Computed values

With optB88-vdW, we obtain for O6 Pb2 Sn1 Ti1 (P4/mmm) (ordering with P4/mmm symmetry, 33% of pairs unlike) a cell volume per atom of 13.4 Å³/atom. Calculations on 1T-niobium diselenide ((0001) in-plane biaxial strain of -3%) with GFN1-xTB (tight binding) yield a cell volume per atom of 16.6 Å³/atom. Experiment gives unstrained NbSe2 (P-6m2) a volume of 21.56 Å³/atom (diffraction). Calculations on ordered PbHf0.5Ti0.5O3 (Fm-3m) with MACE-MPA-0 (machine-learned potential) yield a cell volume per atom of 13.4 Å³/atom. With PET-MAD-S 1.6 (machine-learned potential), we obtain for ordered Sn0.5Ge0.5Pb3 (P-42m) a cell volume per atom of 38.2 Å³/atom.